DFT results

Formula & Space group & Case & Method & Remark & Result & experiment \\
\hline
hexagonal NbMoS₄ & P6̄m2 & [112̄0] axis strained uniaxially by +1% & GFN1-xTB (tight binding) & - & volume per atom 17 Å3/atom & - \\
Bi₂InSbS₆ & - & 2D slab & DFT (PBEsol) & doubtful & ionization energy 6.2 eV & - \\
cubic Cs₃Sb & Fm3̄m & under an applied pressure of 2 GPa & B3LYP & - & calculated minimum vertical band gap 2.295 eV & Cs3Sb (alloy, Fd-3m) at ambient pressure: band gap = 1.6 eV (300 K) \\
cubic CsTlCl₃ & Fm3̄m & [111] axis strained uniaxially by +3% & HSE06@PBE & - & calculated minimum vertical band gap 1.674 eV & - \\
trigonal NbW₂Mo₃C₆ & P3m1 & [112̄0] axis strained uniaxially by +4.5% & DFT (r2SCAN) & - & electronic DOS in a window of about ±0.4 eV centered on the Fermi energy 0.270 states/eV per atom; strain energy 29.98 meV per atom; longitudinal stress in uniaxial tension (+) or compression (−) 20.19 GPa & - \\
orthorhombic LaSb₂ & Cmcm & - & DFT (PBEsol) & - & first-shell La bond distance (max.) 3.653 Å & - \\
hexagonal WTiSi₂ & P6̄m2 & - & PET-MAD-S 1.6 (machine-learned potential) & doubtful: it relaxed to a cell whose proportions differ from the given one's by over 8% & formation energy per atom -0.3 eV per atom & - \\
orthorhombic Bi₂Al₄O₉ & Pbam & +2% biaxial strain parallel to (001), zero out-of-plane strain & DFT (PBE) & - & strain energy 7.348 meV per atom; mean biaxial stress (tension positive) 4.574 GPa & - \\
3R-TaS2 & R3m & - & revPBE & - & electronic DOS in a window of about ±0.2 eV centered on the Fermi energy 0.730 states/eV per atom; Fermi velocity averaged over the Fermi surface 2.772 10⁵ m/s & - \\
trigonal MgCo₂O₃ & P3m1 & - & DFT (PBEsol) & - & ρ_calc 4.655 g cm⁻³; ⟨dNN⟩ 1.934 Å; unit cell dimension a 3.196 Å; average of the 4 shortest interatomic distances from the Co site 1.938 Å & - \\
trigonal TaV₂MoCN₃ & P3m1 & - & PBE+rVV10L & doubtful: it includes the strain energy of another functional's geometry & formation energy per atom -0.8 eV per atom & - \\
monoclinic FeCoPt₂B₄ & Pm & - & SevenNet-l3i5 (machine-learned potential) & doubtful: it relaxed to a cell whose proportions differ from the given one's by over 8% & volume per atom 10 Å3/atom & - \\